DFT results

NiMoP2 (P63/mmc), neutral P-on-Mo antisite, 32-atom cell, from the pure elements | DFT (r2SCAN) | defect formation energy 4.03 eV
InGa2Al2As5 (Imm2) | DFT (LDA) (remark: doubtful) | orientationally averaged electronic relative permittivity ε$_r$,∞ 12.63 | long-wavelength index of refraction (isotropic average) 3.554
Ni-Fe compound NiFe (#12), (100) surface, 4.1 Å film | DFT (r2SCAN) | calculated bandgap 0.00 eV
ordered Ga$_{0.4}$Al$_{0.6}$As (#44), (100) surface, 8.1 Å film | TPSS | E$_{vac}$ − E$_{VBM}$ 5.26 eV
ZrSnS4 (P2/m), sheet, 2 layers | rVV10 | calculated bandgap 0.19 eV
Zr$_3$GeSi$_2$N$_8$ (#6) | DFT (PBE) | calculated bandgap 2.03 eV
zinc tin nitride (ZnSnN$_2$) (#187), (11$\bar{2}$0) surface, 5.4 Å film | DFT (PBEsol) | WF 4.68 eV; vs measured: ZnSnN2 (Pna21): work function 4.04 eV (film, (001) face, UPS)
zirconium titanium tin telluride (ZrTi$_2$SnTe$_8$) (#10), neutral tellurium vacancy (next to 2 Ti and 1 Zr), 24-atom cell, from the pure elements | PET-OMAD-S (machine-learned potential) (remark: doubtful: it includes the strain energy of another functional's geometry) | defect formation energy 1.49 eV
Bi$_4$PO$_4$Cl (#12), (010) surface, 7.7 Å film | DFT (PBEsol) | E$_{vac}$ − E$_{VBM}$ 4.56 eV
3C-SiC, (110) surface, 7.7 Å film, hydrogen-capped | PBE0@PBE | calculated bandgap 3.68 eV; vs measured: bulk SiC (3C, F-43m): band gap 2.39 eV (298 K)
Pd-Ni compound PdNi$_2$ (#71), (010) surface, 8.8 Å film | DFT (PBEsol) | WF 5.05 eV
cesium tin iodide (Cs$_2$SnI$_6$) (#225), (111) surface, 20.0 Å film | r²SCAN+D3(BJ)-ATM (remark: doubtful: it includes the strain energy of another functional's geometry) | γ$_{surf}$ 0.12 J m⁻²
hcp Ni, (0001) surface, 10.0 Å film | DFT (PBEsol) | near-Fermi-level density of states (DOS, window half-width ≈ 0.2 eV) 1.968 states/eV per atom | spin polarization near the Fermi level -83.58 %
α-Si$_3$N$_4$, neutral nitrogen vacancy (site 4 of 4), 28-atom cell | DFT (LDA) | net spin magnetisation per cell 1 μ_B | maximum local spin moment 0.260 μ_B
WGeSi (#107), (110) surface, 7.0 Å film | DFT (PBE) | γ$_{surf}$ 1.91 J m⁻²
Ta-W-Mo compound Ta$_2$W$_2$Mo (#42), (010) surface, 6.8 Å film | EAM (force field) | γ$_{surf}$ 2.24 J m⁻²
PtSSe, isolated sheet | DFT (PBEsol) (remark: doubtful) | E$_{vac}$ − E$_{CBM}$ 4.83 eV
WN (P63mc), (10-10) surface, 5.0 Å film | DFT (PBEsol) | γ$_{surf}$ 1.40 J m⁻²
matlockite (PbFCl) (#129), (100) surface, 4.1 Å film | DFT (LDA) | E$_{vac}$ − E$_{VBM}$ 7.24 eV
SnSi$_6$C$_7$ (#160) | PET-OMAD-S (machine-learned potential) | Voigt–Reuss–Hill shear modulus 151.8 GPa | VRH-averaged elastic modulus E 362.7 GPa | elastic constant C$_{11}$ 419.4 GPa | elastic constant C$_{12}$ 108.5 GPa | elastic constant C$_{13}$ 59.03 GPa | elastic constant C$_{33}$ 489.1 GPa
ordered Ga$_{1.5}$Al$_{0.5}$O$_3$ (#146), aluminum-site germanium, 1 in 4 | DFT (PBE) | ΔE$_{sub}$ 5.39 eV
calcium antimonide (CaSb$_2$), thin (010)-oriented layer, about 9 Å thick, with Cd for the outermost Ca | DFT (PBE) (remark: doubtful) | near-Fermi-level density of states (DOS, window half-width ≈ 0.2 eV) 0.458 states/eV per atom
TiPd$_2$Te$_4$Se$_2$ (#156), isolated sheet, 2 layers | DFT (PBE) | near-Fermi-level density of states (DOS, window half-width ≈ 0.2 eV) 0.525 states/eV per atom
AlB$_2$N$_3$ (#8), neutral nitrogen vacancy (next to 1 B), 30-atom cell, from the pure elements | MACE-MPA-0 (machine-learned potential) | defect formation energy 4.28 eV
ordered Zr$_{0.5}$Ti$_{0.5}$Si (#31), (100) surface, 7.4 Å film | r²SCAN+SOC | near-Fermi-level density of states (DOS, window half-width ≈ 0.2 eV) 0.537 states/eV per atom
HfSiC2 (R3m), (11-20) surface, 4.9 Å film | DFT (PBEsol) | E$_{vac}$ − E$_{VBM}$ 3.76 eV
MgCd2Te3 (P3m1) | DFT (PBE) | E$_{form}$ -0.60 eV per atom
strontium cadmium arsenide (SrCd$_2$As$_2$) (#164), (0001) surface, 14.7 Å film | PBE+D3 | calculated bandgap 0.29 eV
Ge$_3$Hf$_3$N$_8$ (#174), germanium-site aluminum, 1 in 6 | DFT (PBE) | lattice parameter along the a axis 8.581 Å | lattice constant c 3.286 Å | ⟨d⟩ from the doped site to its 4 NNs 1.911 Å | relative change in mean atomic volume 0.237 %
TiSiO$_4$ (#65), (010) surface, 15.9 Å film | DFT (PBE) | E$_{vac}$ − E$_{CBM}$ 6.58 eV
wurtzite ZnSe (#186), (10$\bar{1}$0) surface, 10.3 Å film | DFT (PBEsol) | calculated bandgap 1.69 eV; vs measured: bulk ZnSe (wurtzite, P63mc): band gap 2.8 eV
titanium iron boride (TiFeB$_2$) (#31), (110) surface, 8.0 Å film | DFT (r2SCAN) (remark: not the ground state) | net magnetic moment μ 0.47 μ_B/atom